formula & observed & theory & bulk modulus [GPa] \\
\hline
lithium niobate-type MgTiO$_3$ & MgTiO3 (R-3): bulk modulus = 161 GPa (single crystal, high-pressure single-crystal X-ray diffraction) & MACE-MPA-0 (machine-learned potential) & 155 \\